DFT results

TiWBe4B4 (Cmmm) | r2SCAN meta-GGA | modulus of rigidity 194 GPa | Young's modulus 453 GPa
PdLiTe (P4/nmm) | r2SCAN+rVV10 | modulus of rigidity 15.8 GPa | Young's modulus 42.9 GPa
scheelite-type lead(II) tungstate | r2SCAN meta-GGA | modulus of rigidity 26 GPa | Young's modulus 71 GPa
Eu2CN2Cl2 (C2/m) | r2SCAN meta-GGA | modulus of rigidity 19 GPa | Young's modulus 51 GPa
GaAuCa (Pnma) | r2SCAN meta-GGA | modulus of rigidity 30 GPa | Young's modulus 78 GPa
PrSiB3 (I4_1/amd) | DFT (PBE) | modulus of rigidity 88 GPa | Young's modulus 217 GPa
ZnYCsTe2S (Cmcm) | r2SCAN meta-GGA | modulus of rigidity 13 GPa | Young's modulus 33 GPa
ScAuSe2 (R-3m) | r2SCAN+rVV10 | modulus of rigidity 13 GPa | Young's modulus 35 GPa
AlSc2B2 (Cmmm) | r2SCAN meta-GGA | modulus of rigidity 119 GPa | Young's modulus 272 GPa
BiLiCs2F6 (Fm-3m), without spin polarization | r2SCAN+rVV10 | modulus of rigidity 17 GPa | Young's modulus 46 GPa
AlIr2LaSi (I4mm) | DFT (PBE) | modulus of rigidity 81.2 GPa | Young's modulus 203 GPa
sanmartinite (zinc tungstate) | r2SCAN meta-GGA | modulus of rigidity 55 GPa | Young's modulus 149 GPa
GaEu2O4 (I4/mmm) | r2SCAN meta-GGA | modulus of rigidity 85 GPa | Young's modulus 218 GPa
Fe2KAs2 (I4/mmm) | r2SCAN meta-GGA | modulus of rigidity 22.7 GPa | Young's modulus 56.3 GPa
CsCl-type GaIr (Pm-3m) | DFT (PBE) | modulus of rigidity 58 GPa | Young's modulus 161 GPa
hafnium oxysulfide (P4/nmm) | DFT (PBE) | modulus of rigidity 90 GPa | Young's modulus 231 GPa
Bi2PdK2 (Cmcm) | r2SCAN+rVV10 | modulus of rigidity 11 GPa | Young's modulus 27 GPa
HP-rubidium triborate | r2SCAN+rVV10 | modulus of rigidity 54.6 GPa | Young's modulus 132 GPa
delta-molybdenum mononitride (P6_3mc) | DFT (PBE) | modulus of rigidity 211 GPa | Young's modulus 522 GPa [lab value: shear modulus = 190 GPa (ultrasonic sound velocities)]
BiTlCs2Cl6 (P2_1/c) | r2SCAN+rVV10 | modulus of rigidity 6 GPa | Young's modulus 15 GPa
CuZrSiP (P4/nmm) | r2SCAN meta-GGA | modulus of rigidity 96 GPa | Young's modulus 237 GPa
Co2CrB4 (Immm) | DFT (PBE) | modulus of rigidity 176 GPa | Young's modulus 442 GPa
CrScF6 (P2_1/c) | r2SCAN+U | modulus of rigidity 33.5 GPa | Young's modulus 65 GPa
sodium metaaluminate (P3_121) | r2SCAN meta-GGA | modulus of rigidity 55.3 GPa | Young's modulus 135 GPa
FeNiBe2Si (I4mm) | r2SCAN meta-GGA | modulus of rigidity 126 GPa | Young's modulus 313 GPa
Cr2VSi6 (Immm) | DFT (PBE) | modulus of rigidity 148 GPa | Young's modulus 351 GPa
ScNbS2 (R-3m), no spin | r2SCAN meta-GGA | modulus of rigidity 56 GPa | Young's modulus 148 GPa
CsNbBr6 (F-43m) | r2SCAN+rVV10 | modulus of rigidity 5 GPa | Young's modulus 13 GPa
Eu2AgAlSn2 (P3m1) | r2SCAN+rVV10 | modulus of rigidity 35 GPa | Young's modulus 86 GPa
Cu2NaRbO4 (P2_1/m) | r2SCAN+rVV10 | modulus of rigidity 19 GPa | Young's modulus 51 GPa
Be3Ni2Zr (P6/mmm) | r2SCAN meta-GGA | modulus of rigidity 87 GPa | Young's modulus 223 GPa
CeOs5B3 (Pm) | r2SCAN meta-GGA | modulus of rigidity 119 GPa | Young's modulus 311 GPa